| Formula | Space group | Case | Functional | Remark | Result | measured |
|---|---|---|---|---|---|---|
| Sn₂ZnNiU₂ | P-6m2, #187 | (0001)-plane biaxial strain: +2% | PBEsol | doubtful: the result may have an error that comes from the set-up or the analysis | highest spin magnetic moment among all atomic sites 2.064 Bohr magnetons | - |
| MgV5O12 | C2 | -1% uniaxial strain along [100] | HSE12s | - | highest spin magnetic moment among all atomic sites 2.298 Bohr magnetons; energy relative to the unstrained structure 0.381 meV atom⁻¹; uniaxial stress σ (positive in tension) -0.917 GPa | - |
| PuNaCO₅ | P6₃/mmc, #194 | - | PBE0 | - | highest spin magnetic moment among all atomic sites 2.430 Bohr magnetons | - |
| NbFeBiSrO₆ | R3, #146 | - | HSE06 | - | highest spin magnetic moment among all atomic sites 3.592 Bohr magnetons | - |
| CrLiRb₂I₆ | P-3m1, #164 | (0001)-plane biaxial strain: -2.25% | AM05 | - | highest spin magnetic moment among all atomic sites 2.979 Bohr magnetons | - |
| TiRbBr₃ | P6₃/mmc, #194 | - | r²SCAN | doubtful: the k-mesh, or the interpolation on it, may be too coarse | highest spin magnetic moment among all atomic sites 1.103 Bohr magnetons | - |
| CrCa₂SbO₆ | C2/m, #12 | - | r²SCAN | - | highest spin magnetic moment among all atomic sites 2.817 Bohr magnetons | CrCa2SbO6 (P21/c): ordered moment 2.6 μB (for Cr, low-temperature neutron powder diffraction) |
| GdBa₂SbO₆ double perovskite | - | - | DD-r²SCANH | - | highest spin magnetic moment among all atomic sites 6.795 Bohr magnetons | - |
| CrLi₂NaO₄ | I-42m, #121 | - | LDA+U | - | highest spin magnetic moment among all atomic sites 1.069 Bohr magnetons | - |
| NbTi₂CrN₄ | I-4m2, #119 | - | HSE06 | - | highest spin magnetic moment among all atomic sites 2.920 Bohr magnetons | - |
| InFeRuV | F-43m, #216 | fixed TaRuFeIn cell | r²SCAN+SOC | doubtful | highest spin magnetic moment among all atomic sites 2.650 Bohr magnetons; maximum absolute site-resolved orbital moment m_orb 0.059 Bohr magnetons | - |
| MoZrTi₂Se₈ | C2/m, #12 | - | HISS | - | highest spin magnetic moment among all atomic sites 1.999 Bohr magnetons | - |
| rhodochrosite (MnCO₃) | R-3c, #167 | under uniaxial strain of -1% in the [0001] direction | LDA | - | highest spin magnetic moment among all atomic sites 4.501 Bohr magnetons | unstrained MnCO3 (calcite, R-3c): ordered moment 5 μB (for Mn) |
| Hg₃MnSe₄ | P-43m, #215 | ferromagnetic configuration | HSE06 | - | highest spin magnetic moment among all atomic sites 4.440 Bohr magnetons | - |
| CsMnBr3 | P63/mmc | -2% biaxial strain in the (0001) plane | PBEsol+U | not the ground state | highest spin magnetic moment among all atomic sites 4.634 Bohr magnetons; energy relative to the unstrained structure 3.083 meV atom⁻¹; average in-plane stress (tensile positive) -0.816 GPa | unstrained CsMnBr3 (CsNiCl3 type, P63/mmc): ordered moment 3.5 μB (for Mn, 4.5 K) |
| MnRb₂Br₄ | Fmmm, #69 | under uniaxial strain of -1% in the [001] direction | optPBE-vdW | - | highest spin magnetic moment among all atomic sites 4.319 Bohr magnetons | - |